Simulation summary

| Crystal | Space group | Theory | Volume per atom [A^3/atom] | lab value |
|---|---|---|---|---|
| Ni2In-type barium hydride | - | r²SCAN | 17.1 | BaH2 (Pnma): volume = 18.54 Å³/atom (diffraction) |
| SrCu2Si2 | #139 | PBE | 17.6 | volume = 17.64 Å³/atom (diffraction) |
| LiNi3O4 | C2/m | r²SCAN+U | 8.8 | - |
| Zr2SnSb3 | Pmc21 | r²SCAN+rVV10 | 23.8 | - |
| MgTi4C2S | #187 | r²SCAN | 14.0 | - |
| HoThSbO2 | #129 | r²SCAN | 19.8 | - |
| cotunnite-type CaH2 | Pnma | r²SCAN | 11.8 | volume = 12.23 Å³/atom (293 K, diffraction) |
| NiGa2Se2 | R3m | r²SCAN | 20.4 | - |
| Au3InBi2 | #156 | PBE | 26.0 | - |
| Tl6TeI4 | P4/mnc | r²SCAN | 39.7 | - |
| La4O4SeS | #164 | r²SCAN | 20.3 | - |
| TiSiSe4 | #63 | r²SCAN+rVV10 | 22.8 | - |